{"formula": "CuLa2S4", "sg": "P21/c", "expt.": "volume = 21.90 Å³/atom (diffraction)", "xc": "r²SCAN", "volume [Å³ per atom]": 22.2}
{"formula": "SrCa2O3", "sg": "P-3m1", "xc": "r²SCAN", "volume [Å³ per atom]": 14.9}
{"formula": "Ba0.754Ca0.246O", "sg": "Fm-3m", "case": "randomly substituted solid solution", "xc": "r²SCAN", "volume [Å³ per atom]": 19.5}
{"formula": "Cu2GeTe1.467Se1.533", "sg": "Imm2", "case": "randomly substituted solid solution", "xc": "r2SCAN+rVV10", "volume [Å³ per atom]": 23.7}
{"formula": "AgGa0.1Al0.9O2", "sg": "R-3m", "case": "random alloy", "xc": "r²SCAN", "volume [Å³ per atom]": 11.1}
{"formula": "trigonal Mg3Sb2", "expt.": "volume = 26.18 Å³/atom (diffraction)", "xc": "r2SCAN+rVV10", "volume [Å³ per atom]": 25.9}
{"formula": "Hf0.625Ti0.375O2", "sg": "P21/c", "case": "randomly substituted solid solution", "xc": "r²SCAN", "volume [Å³ per atom]": 10.9}
{"formula": "BaLa4Cu4FeO13", "sg": "P4/m", "xc": "r²SCAN", "volume [Å³ per atom]": 12.6}